| crystal | space group | method | theoretical smallest valence-to-conduction band gap at the same k-point [eV] | lab value |
|---|---|---|---|---|
| Cs$_{2}$Pb$_{2}$Cl$_{3}$Br$_{3}$ | Pmmm, orthorhombic | LDA | 1.440 | CsPbBr1.5Cl1.5 (alloy, Pnma): band gap 2.6 eV (diffuse reflectance) |